When BN (Fmm2, #42) (at 4 GPa) is calculated with GFN1-xTB (tight binding) (remark: without LO-TO splitting), the highest Γ-point phonon frequency is 1275 1/cm. As measured, BN (hexagonal, AA' stacking, P63/mmc) at ambient pressure has a highest zone-centre phonon of 1367 cm⁻¹ (infrared spectroscopy).
We ran LDA on cubic BaO₃Zr (-0.75% biaxial strain in the (001) plane) (remark: without LO-TO splitting) and found that its highest Γ-point phonon frequency is 550 1/cm. When unstrained BaO3Zr (cubic perovskite, Pm-3m) is measured, the highest zone-centre phonon is 520 cm⁻¹ (ceramic, IR spectroscopy).
We ran WC on β1-Ni₃Si (remark: without LO-TO splitting) and found that its highest Γ-point phonon frequency is 330 1/cm.
We ran LDA on SnTeZr (P4/nmm, #129) (remark: without LO-TO splitting) and found that its highest Γ-point phonon frequency is 219 1/cm.
We ran PET-OMat-S (machine-learned potential) on Fe₃Ni₂Pt (P3m1, #156) (remark: without LO-TO splitting) and found that its highest Γ-point phonon frequency is 258 1/cm.
We ran PBE on CNZr₂ (P4/mmm, #123) (remark: without LO-TO splitting) and found that its highest Γ-point phonon frequency is 505 1/cm.
We ran PET-OMat-S+D3(BJ) (machine-learned potential) on CuPt-type GaInP₂ (-2.4% biaxial strain in the (10-10) plane) (remark: without LO-TO splitting) and found that its highest Γ-point phonon frequency is 372 1/cm. When unstrained GaInP2 (alloy, F-43m) is measured, the highest zone-centre phonon is 372 cm⁻¹ (infrared transmission).
When GaIn₅Se₄Te₂ (P3m1, #156) is calculated with PET-OMAD-S+D3(BJ) (machine-learned potential) (remark: without LO-TO splitting), the highest Γ-point phonon frequency is 250 1/cm.
When AlN₄Sc₂Y (R3m, #160) is calculated with PET-MAD-S 1.6+D3(BJ) (machine-learned potential) (remark: without LO-TO splitting), the highest Γ-point phonon frequency is 712 1/cm.
When BiFe₂LaO₆ (R3, #146) is calculated with CHGNet 0.3.0 (machine-learned potential) (remark: without LO-TO splitting), the highest Γ-point phonon frequency is 534 1/cm.
We ran PBEsol on Cu₂GaInO₄ (P2/m, #10) (on the lattice of Cu2InAlO4) (remark: without LO-TO splitting) and found that its highest Γ-point phonon frequency is 721 1/cm.
When PTa (I4₁md, #109) (-0.8% uniaxial strain along [100]) is calculated with r2SCAN (remark: without LO-TO splitting), the highest Γ-point phonon frequency is 411 1/cm. In experiments on unstrained PTa (I41md), the highest zone-centre phonon is 411 cm⁻¹ (single crystal, Raman at room temperature).
When ZrSiO4 (Cmmm) is calculated with CHGNet 0.3.0 (machine-learned potential) (remark: without LO-TO splitting), the highest Γ-point phonon frequency is 864 1/cm. When ZrSiO4 (zircon, tetragonal, I41/amd) is measured, the highest zone-centre phonon is 1008 cm⁻¹ (Raman spectroscopy).
When GeMgO₆Sc₂ (P4/mmm, #123) is calculated with MACE-MPA-0 (machine-learned potential) (remark: without LO-TO splitting), the highest Γ-point phonon frequency is 916 1/cm.
We ran revPBE on CuRhO2 (I41/amd) (remark: without LO-TO splitting) and found that its highest Γ-point phonon frequency is 455 1/cm.
We ran rigid-ion Morse (force field) on MgO₇Si₂Sn (C2, #5) (remark: without LO-TO splitting) and found that its highest Γ-point phonon frequency is 1002 1/cm.
We ran MEAM (force field) on hexagonal close-packed Y (remark: without LO-TO splitting) and found that its highest Γ-point phonon frequency is 139 1/cm.
When AsIn₂P (R3m, #160) is calculated with PET-MAD-S 1.6 (machine-learned potential) (remark: without LO-TO splitting), the highest Γ-point phonon frequency is 298 1/cm.
When AlInO₃ (P6₃/mmc, #194) (-1% uniaxial strain along [0001]) is calculated with PET-OMat-S (machine-learned potential) (remark: without LO-TO splitting), the highest Γ-point phonon frequency is 764 1/cm.
When Ni₃W₄ (Fmm2, #42) is calculated with EAM (force field) (remark: doubtful: it relaxed to a cell whose proportions differ from the given one's by over 8%; without LO-TO splitting), the highest Γ-point phonon frequency is 263 1/cm.
We ran LDA on CsCl-type AgSc (remark: without LO-TO splitting) and found that its highest Γ-point phonon frequency is 171 1/cm.
When MgMoO₄ (Cmcm, #63) is calculated with PBEsol (remark: without LO-TO splitting), the highest Γ-point phonon frequency is 951 1/cm.
When Ge₃Sn (P3m1, #156) (+4.5% shear strain between [1-100] and [11-20]) is calculated with GFN1-xTB (tight binding) (remark: without LO-TO splitting), the highest Γ-point phonon frequency is 241 1/cm.
When AlC₂ScZn (P4̄m2, #115) (at 4 GPa) is calculated with PBEsol (remark: without LO-TO splitting), the highest Γ-point phonon frequency is 583 1/cm.